Simulation summary

compound  symmetry  case  observed  functional  remark  result
rhombohedral Sb  R-3m  -  Sb (amorphous): band gap = 0.1 eV  PBEsol+SOC  -  theoretical VBM–CBM gap 0.00 eV
rutile-type ZrO2  -  -  -  r2SCAN meta-GGA  -  energy difference ΔE with respect to the fluorite structure 5.68 meV per atom
Al2GaBAs4  P-42m, No. 111  +2.4% equibiaxial strain in (001)  -  DFT-LDA  -  theoretical direct band gap 0.573 eV
GaY3N4  P-43m  -  -  SevenNet-l3i5 (machine-learned potential)  -  K0 119 GPa
Cu2ClI  Amm2, No. 38  -  -  rev-vdW-DF2  -  ΔHf -0.19 eV per atom
o-Ni4B3  -  -  volume = 8.36 Å³/atom (diffraction)  DFT (PBEsol)  -  average volume per atom 8.2 Å^3/atom
GeS  R3m  -1.5% biaxial strain in the (0001) plane  -  DFT (PBE)  -  strain energy 2.823 meV per atom; mean in-plane normal stress in the tension-positive convention -1.406 GPa
vanadium tin telluride VSnTe4  P-3m1, No. 164  -  -  MACE-MPA-0 (machine-learned potential)  doubtful: it includes the strain energy of another functional's geometry  ΔHf -0.15 eV per atom